Simulation summary

Task: estimate the DFT (PBE) result for Co4Ga13P4 (cobalt gallium phosphide) in F-43m, #216.
Answer: highest spin magnetic moment among all atomic sites 0.000 μB

Q: What does DFT (PBE) give for Ba2BiNbO6 (barium bismuth niobium oxide) in P4/mmm, #123 (remark: doubtful: it includes the strain energy of another functional's geometry)?
A: The formation enthalpy is -2.3 eV atom⁻¹.

Task: estimate the DFT (r2SCAN) result for K3Fe2F9 (potassium iron fluoride) in P-62c, #190.
Answer: highest spin magnetic moment among all atomic sites 4.240 μB

Task: estimate the MACE-MPA-0+D3(BJ) (machine-learned potential) result for Bi3SbTe6 in R3m (+2% biaxial strain in the (0001) plane).
Answer: strain energy 4.311 meV per atom and direction-averaged in-plane stress σ_ip (positive for tension) 1.007 GPa

Task: estimate the DFT (PBEsol) result for GaAl2PAs2 in Cm, #8.
Answer: V/N 22 Å3/atom

Q: What does DFT (PBE) give for Ni2B (nickel boride) in I4/mcm, #140?
A: The V/N is 9 Å3/atom.
When Ni2B (I4/mcm) is measured, the volume is 8.82 Å³/atom (diffraction).

Q: What does DFT (PBEsol) give for TaTi2RuSi4 in Pmmm?
A: The V/N is 14 Å3/atom.

Task: estimate the DFT (r2SCAN) result for dhcp Al.
Answer: V/N 16 Å3/atom
Measurements on Al (Fm-3m) find a volume of 16.60 Å³/atom (diffraction).

Q: What does DFT (PBE) give for Al4N3F3 in C2, #5 (+1% biaxial strain parallel to (001))?
A: The V/N is 10 Å3/atom.

Q: What does WC give for Cs2LiSbI6 in Fm-3m (at 1.5 GPa)?
A: The calculated band gap is 1.5 eV.

Task: estimate the PW91 result for cubic perovskite LaTiO3.
Answer: calculated band gap 0.0 eV
In the lab, LaTiO3 (orthorhombic perovskite, Pbnm, Pnma) shows a band gap of 0.2 eV.

Q: What does PET-OMat-S (machine-learned potential) give for an atomically thin sheet of GeBi2S2Te2 (ΔL/L_0 = +3.2% along the in-plane direction orthogonal to a shortest lattice vector, other dimensions clamped) (remark: without LO-TO splitting)?
A: The highest phonon wavenumber at q = 0 (without LO–TO splitting) is 209 1/cm.

Q: What does DFT (LDA) give for Y2ZnP2Br2 in R3m, #160?
A: The V/N is 26 Å3/atom.

Task: estimate the PBE+D3(BJ) result for SnPtS4 (tin platinum sulfide) in P-3m1, #164 (+2% biaxial strain parallel to (0001)).
Answer: hole eff. mass (directional harmonic avg.) 1.015 m₀, strain energy 8.520 meV per atom and direction-averaged in-plane stress σ_ip (positive for tension) 3.376 GPa

Task: estimate the DFT (PBEsol) result for AuAgI2 (gold silver iodide) in R3m, #160.
Answer: formation enthalpy -0.2 eV atom⁻¹

Task: estimate the DFT (PBE) result for TaV2MoSi4 (tantalum vanadium molybdenum silicide) in Pmmm, #47 (at 4 gigapascals).
Answer: D(E) averaged from about 0.2 eV below to about 0.2 eV above E_F 0.634 states/eV per atom

Task: estimate the DFT (PBE) result for wurtzite AlSb.
Answer: second-order elastic constant C33 105.5 GPa, second-order elastic constant C44 23.12 GPa, VRH Poisson's ratio 0.260, Vickers hardness predicted by an empirical model 4.302 GPa, aggregate compressional wave velocity V_P 4.623 km s⁻¹ and aggregate shear-wave velocity V_S 2.632 km s⁻¹
Measurements on AlSb (F-43m) find a longitudinal speed of sound of 4.85 km/s (298 K) and a transverse speed of sound of 2.84 km/s. Measurements on AlSb (sphalerite, F-43m) find a microindentation hardness of 3.92 GPa (50 g load). Measurements on AlSb (zincblende, F-43m) find a Poisson's ratio of 0.33.

Task: estimate the DFT (PBEsol) result for ordered In0.5Ga0.5S in Pmn21, #31.
Answer: static dielectric constant 17

Q: What does DFT (PBEsol) give for the Ti-Nb-Ru compound TiNbRu2 in P4/mmm, #123 (uniaxially strained by -2.25% along [110])?
A: The V/N is 15 Å3/atom.

Q: What does DFT (PBE) give for CuMnSb in I-4m2 (+1% biaxial strain in the (001) plane)?
A: The perpendicular strain ε_⊥ along the (001) normal is -1.135 %.

Q: What does PBE+D3(BJ) give for PtSnS3Se in P3m1, #156?
A: The V/N is 21 Å3/atom.

Task: estimate the DFT (PBE) result for Zr2HF in P-4m2, #115 (at 6 gigapascals).
Answer: unit-cell parameter a 3.199 Å, lattice constant c 5.447 Å, ρ_calc 6.031 g/cm^3, average nearest-neighbor distance 2.042 Å and mean distance between the zirconium site and the 2 closest atoms 1.979 Å

Task: estimate the DFT (LDA) result for rhombohedral GeTe (+0.8% biaxial strain parallel to (11-20)).
Answer: V/N 26 Å3/atom
Experimentally, unstrained GeTe (Fm-3m) has a volume of 27.27 Å³/atom (diffraction).

Q: What does DFT (PBEsol) give for ordered Zn0.5Hg0.5Te in P4/mmm, #123?
A: The V/N is 25 Å3/atom.

Task: estimate the hybrid DFT (HSE06) result for PbSiP2 in R3m, #160.
Answer: calculated band gap 0.7 eV

Q: What does RPBE give for LaYO3 (lanthanum yttrium oxide) in P21/m, #11 (remark: doubtful: it includes the strain energy of another functional's geometry)?
A: The formation enthalpy is -3.5 eV atom⁻¹.

Task: estimate the MACE-MPA-0+D3(BJ) (machine-learned potential) result for BaTi2SnO6 (barium titanium tin oxide) in P4/mmm, #123.
Answer: bulk modulus B_0 182 GPa

Task: estimate the DFT (PBEsol) result for BaSrRuO4 in I4mm (+1% biaxial strain in the (001) plane).
Answer: unit-cell parameter a 3.930 Å, lattice constant c 13.01 Å, ρ_calc 6.448 g/cm^3, average nearest-neighbor distance 2.159 Å, minimum distance from Ru to its nearest neighbors 1.966 Å and d_max from Ru to its first coordination shell 2.094 Å

Q: What does SCAN give for VAlO3 (vanadium aluminum oxide) in R32, #155 (remark: doubtful: it includes the strain energy of another functional's geometry)?
A: The formation enthalpy is -3.0 eV atom⁻¹.

Task: estimate the PET-MAD-S 1.6 (machine-learned potential) result for Os in P63/mmc (remark: without LO-TO splitting).
Answer: highest phonon wavenumber at q = 0 (without LO–TO splitting) 192 1/cm

Q: What does PET-OMat-S (machine-learned potential) give for WC-type MoC (at 6 gigapascals)?
A: The wavenumber of the lowest-lying optical phonon at the Brillouin zone centre (negative if imaginary) is 567.8 1/cm.

Task: estimate the HSE06@PBE result for perovskite CsCaF3 (+1% biaxial strain parallel to (001)).
Answer: calculated band gap 8.9 eV